K2ZnPdF6 (P4/mmm) by r²SCAN -> maximum local magnetic moment 1.20 μ_B, saturation magnetic polarisation Js 0.00 T, min(E_non-FM) − EFM -371 meV per magnetic atom
TiOsB (Cmcm) by GGA-PBE -> formation energy per atom -0.6 eV/atom
CaAuBi (F4̄3m) by r²SCAN -> volume per atom 27 Å³/atom; vs experimental value: volume = 26.80 Å³/atom (diffraction)
Li₃B₃N₄ (Pbcm) by r²SCANh -> calculated Eg 3.4 eV
Pb₂PtI₆ (P1̄) by r²SCAN+rVV10 -> volume per atom 38 Å³/atom
LiRhAs (P6₃/mmc) by r²SCAN -> volume per atom 14 Å³/atom
Pt₃O₄ (triplatinum tetroxide) (Pm3̄n) by r²SCAN -> formation energy per atom -0.6 eV/atom; vs experimental value: Pt3O4 (phase not stated): formation enthalpy = -171 kJ/mol, or -0.253 eV/atom
LaScO3 (R3c) by diffusion Monte Carlo on cohesion (with LDA's fixed nodes, against r²SCAN) -> cohesive energy correction ΔE_coh from diffusion quantum Monte Carlo 0.01 eV/atom